{"compound": "Heusler AlCo2Ti", "space_group": "Fm-3m, #225", "system": "uniaxial strain ∥ [001]: +1%", "experimental value": "unstrained AlCo2Ti (Fm-3m): ordered moment = 0.35 μB (for Co)", "method": "WC", "D(E) averaged from about 0.2 eV below to about 0.2 eV above E_F [states/eV per atom]": 0.473, "average band velocity magnitude at E_F [10⁵ m/s]": 2.900, "spin polarisation of the electronic states near the Fermi level [%]": 63.17, "maximum local spin moment [μ_B]": 0.581}
{"compound": "SnAg4", "space_group": "R-3m, #166", "method": "AM05", "D(E) averaged from about 0.2 eV below to about 0.2 eV above E_F [states/eV per atom]": 0.270}
{"compound": "SnCuNi2", "space_group": "Amm2, #38", "method": "vdW-DF-cx", "D(E) averaged from about 0.2 eV below to about 0.2 eV above E_F [states/eV per atom]": 0.632}
{"compound": "ScCoZn", "space_group": "Imma", "method": "AM05", "D(E) averaged from about 0.2 eV below to about 0.2 eV above E_F [states/eV per atom]": 0.708}
{"compound": "UFe4Si4", "space_group": "I4/m", "system": "+2.4% biaxial strain in the (001) plane", "method": "HSE", "remark": "not the ground state", "D(E) averaged from about 0.2 eV below to about 0.2 eV above E_F [states/eV per atom]": 0.263, "spin polarisation of the electronic states near the Fermi level [%]": -19.29, "maximum local spin moment [μ_B]": 2.460}
{"compound": "Ga2PtSrSi", "space_group": "I4mm, #107", "system": "P = 10 GPa", "method": "MS0", "D(E) averaged from about 0.2 eV below to about 0.2 eV above E_F [states/eV per atom]": 0.355}
{"compound": "MnP-type molybdenum monoarsenide", "space_group": "Pnma, #62", "method": "MGGAC", "D(E) averaged from about 0.2 eV below to about 0.2 eV above E_F [states/eV per atom]": 0.510}
{"compound": "Ag2Au6Mn", "space_group": "C2/m, #12", "system": "+1.2% biaxial strain parallel to (100)", "method": "LDA", "D(E) averaged from about 0.2 eV below to about 0.2 eV above E_F [states/eV per atom]": 0.317, "spin polarisation of the electronic states near the Fermi level [%]": -7.65, "maximum local spin moment [μ_B]": 4.128}
{"compound": "AgGaTe2", "space_group": "I4/mcm", "method": "r²SCAN", "D(E) averaged from about 0.2 eV below to about 0.2 eV above E_F [states/eV per atom]": 0.119}
{"compound": "C38-type manganese aluminum germanide", "system": "uniaxial strain ∥ [100]: +0.5%", "experimental value": "unstrained MnAlGe (Cu2Sb type, P4/nmm): ordered moment = 1.7 μB (for Mn, M(I) site)", "method": "TASK", "D(E) averaged from about 0.2 eV below to about 0.2 eV above E_F [states/eV per atom]": 0.413, "spin polarisation of the electronic states near the Fermi level [%]": -28.65, "maximum local spin moment [μ_B]": 3.153}
{"compound": "AuScTe2", "space_group": "R-3m, #166", "method": "r2SCAN+SOC", "D(E) averaged from about 0.2 eV below to about 0.2 eV above E_F [states/eV per atom]": 0.096}
{"compound": "Ag3Ta", "space_group": "Fm-3m, #225", "method": "LDA", "D(E) averaged from about 0.2 eV below to about 0.2 eV above E_F [states/eV per atom]": 0.437, "average band velocity magnitude at E_F [10⁵ m/s]": 4.440}
{"compound": "Fe4Ir2GaSi", "space_group": "P-4m2", "method": "MVS", "D(E) averaged from about 0.2 eV below to about 0.2 eV above E_F [states/eV per atom]": 0.601, "spin polarisation of the electronic states near the Fermi level [%]": -40.96, "maximum local spin moment [μ_B]": 3.030}
{"compound": "ordered TiSbTe0.5Se0.5", "space_group": "Imm2, #44", "system": "P = 0.5 GPa", "method": "GGA-PBEsol", "D(E) averaged from about 0.2 eV below to about 0.2 eV above E_F [states/eV per atom]": 0.193}
{"compound": "PtAgCuAl", "space_group": "Pmmm", "method": "WC", "D(E) averaged from about 0.2 eV below to about 0.2 eV above E_F [states/eV per atom]": 0.377, "average band velocity magnitude at E_F [10⁵ m/s]": 6.976}
{"compound": "Sr4PdAu3", "space_group": "Pmm2", "system": "+1.5% uniaxial strain along [001], other dimensions held", "method": "GGA-PBEsol", "remark": "doubtful", "D(E) averaged from about 0.2 eV below to about 0.2 eV above E_F [states/eV per atom]": 0.480}